## wurtzite CdSe
GGA-PBEsol results
VRH shear modulus G: 15.22 GPa
Hill-averaged Young's modulus: 41.63 GPa
second-order elastic constant C11: 73.93 GPa
second-order elastic constant C12: 44.91 GPa
second-order elastic constant C13: 37.88 GPa
experiment: shear modulus 15.3 GPa, Young's modulus 50 GPa, C11 74.1 GPa (hexagonal, single crystal, constant electric field), C12 46.1 GPa, C13 38.9 GPa

## NaCl-type YSe
PET-OMAD-S (machine-learned potential) results
cell volume per atom: 23.0 A^3/atom
experiment: volume 23.76 Å³/atom (diffraction)

## trigonal ZrWMo2N4 in P-3m1, trigonal, -0.5% isotropic strain within the (11-20) plane
GGA-PBE results
remark: doubtful: the k-mesh, or the interpolation on it, may be too coarse
electronic DOS in a window of about ±0.2 eV centered on the Fermi energy: 0.391 states/eV per atom

## orthorhombic HfTi3O8 in Cmmm, orthorhombic, +3% isotropic strain within the (010) plane
GGA-PBE results
computed band gap: 1.77 eV